Computed values

Q: What does vdW-DF3-opt1 give for KIn2Br3 [Immm]?
A: The calculated electronic band gap is 1.9 eV.

Q: What does LDA give for rhombohedral GaKC2O6 [R-3] (on the lattice of KAlC2O6)?
A: The calculated electronic band gap is 4.0 eV.

As measured, InGa3N4 (alloy, P63mc) has a band gap of 2.55 eV (film, 105 nm, 295 K, optical transmission).
Task: estimate the r²SCAN0 result for InGa3N4 [Amm2].
Answer: calculated electronic band gap 2.9 eV

Task: estimate the HSE06 result for rhombohedral InScN2 [R3m].
Answer: calculated electronic band gap 1.9 eV